Simulation summary

Crystal & Space group & Case & Theory & Remark & Result & experiment \\
\hline
hexagonal diamond Si & P63/mmc & +1% uniaxial strain along [1-100] & GW (G0W0 from PBE) & - & calculated minimum direct band gap 1.507 eV & unstrained Si (Fd-3m): smallest direct gap 3.34 eV (at zone centre) \\
alpha-Ti & P6$_3$/mmc, No. 194 & -0.5% equibiaxial strain in (0001) & PBE & - & lowest zone-centre optic mode frequency (negative when imaginary) 130.3 cm⁻¹ & - \\
monoclinic WTaCSi & C2/m, No. 12 & +1.2% equibiaxial strain in (001) & SCAN & - & electronic DOS in a window of about ±0.2 eV centered on the Fermi energy 0.354 states/eV per atom; strain energy 5.607 meV/atom; average in-plane normal stress (+ tensile, − compressive) 6.008 GPa & - \\
trigonal AlGaInP$_3$ & P3m1, No. 156 & +3% equibiaxial strain in (0001) & revPBE & - & calculated minimum direct band gap 0.967 eV & - \\
rhombohedral Al$_2$GaInS$_6$ & R3, No. 146 & - & PBEsol & - & calculated E$_{gap}$ 1.63 eV & - \\
trigonal GaInCu$_2$O$_4$ & P$\bar{3}$m1, No. 164 & +2.4% equibiaxial strain in (0001) & PBE & - & cell length a 3.263 Å; c-axis lattice parameter 11.50 Å; volumetric mass density 5.882 g/cc; average distance from each atom to its closest neighbor 1.925 Å; minimum first-shell distance around Ga 2.103 Å; d$_{max}$ from Ga to its first coordination shell 2.103 Å & - \\
MoSe2 & - & sheet, +1.5% biaxial strain in its plane & r²SCAN & - & WF 5.45 eV & - \\
LiCoF4 & P21/c & +2% uniaxial strain along [010], other dimensions held & PBE & - & largest on-site spin moment 3.021 μ_B; strain energy 0.487 meV/atom; σ$_{uniaxial}$ (tensile > 0) 1.548 GPa & unstrained LiCoF4 (P21/c): ordered moment 3.62 μB (for Co, 2 K, neutron powder diffraction) \\
hexagonal ZnS & P6$_3$mc, No. 186 & P = 12 GPa, initial structure: wurtzite & PBEsol & - & enthalpy difference with respect to the R3m structure 2.06 meV/atom & - \\
orthorhombic Zr$_2$BaSrO$_6$ & Pmm2, No. 25 & - & PBEsol & - & mean atomic volume 14.4 Å3/atom & - \\
monoclinic Bi$_2$VMnBr$_2$ & Pm, No. 6 & - & LDA & not the ground state & electronic DOS in a window of about ±0.2 eV centered on the Fermi energy 0.753 states/eV per atom; spin polarization P close to the Fermi level 5.44 %; largest on-site spin moment 3.595 μ_B & - \\
orthorhombic MoThB$_4$ & Cmmm, No. 65 & - & r²SCAN & - & formation energy per atom -0.60 eV atom⁻¹ & - \\
orthorhombic HfSi$_2$O$_6$ & C222, No. 21 & uniaxially strained by +1% along [010] & PBE & - & mean atomic volume 17.3 Å3/atom & - \\
rhombohedral ordered Al$_{1.5}$Ga$_{0.5}$O$_3$ & R3, No. 146 & - & PBE0@PBE & - & calculated minimum direct band gap 7.450 eV & Al1.5Ga0.5O3 (alloy, R-3c): band gap 7.88 eV (film, XPS energy-loss onset) \\
MgTa2O6 & P42/mnm & - & GLLB-SC & - & hole effective mass (harmonic mean over directions) 1.896 m_e & - \\
tetragonal ordered Sn$_{1.5}$Ge$_{0.5}$C & I$\bar{4}$m2, No. 119 & uniaxially strained by +1.5% along [110] & r2SCAN+D3(BJ) & doubtful & electronic DOS in a window of about ±0.2 eV centered on the Fermi energy 0.064 states/eV per atom & - \\
AsGa2AlN4 & P-4m2 & - & LDA & - & mean atomic volume 11.8 Å3/atom & - \\
MoSi2-type Zr2Pd & I4/mmm & - & PBEsol & - & mean atomic volume 19.4 Å3/atom & volume 19.87 Å³/atom (diffraction) \\
rhombohedral ZrFe$_2$BaO$_6$ & R3, No. 146 & - & PBE & - & formation energy per atom -2.17 eV atom⁻¹ & - \\
La8N4S3Se3 & Pm & - & PBEsol & - & CBM effective mass 0.87 m_e & - \\
anatase-type ZrO2 & I41/amd & - & r²SCAN & - & lowest zone-centre optic mode frequency (negative when imaginary) 133.0 cm⁻¹; mean electronic dielectric constant ε$_∞$ 4.122; orientationally averaged refractive index in the long-wavelength limit 2.030; birefringence (n$_e$ − n$_o$) -0.037 & ZrO2 (baddeleyite, P21/c): size of the birefringence 0.07 (single crystal, at 589 nm); ZrO2 (phase not stated): electronic permittivity 4.8 (refractive index squared), refractive index 2.05 (at 525 nm, approximate, for 500-550 nm) \\
TiSiC2 & P3m1 & - & r²SCAN & - & hole effective mass (harmonic mean over directions) 0.392 m_e & - \\
orthorhombic SnCs$_2$Br$_3$I$_3$ & Fmm2, No. 42 & -1.2% equibiaxial strain in (100) & PBE & - & mean atomic volume 44.0 Å3/atom & - \\
Nb4AsP3 & C2 & -3% uniaxial strain along [010], other dimensions held & PBE & - & strain energy 13.00 meV/atom; σ$_{uniaxial}$ (tensile > 0) -8.348 GPa & - \\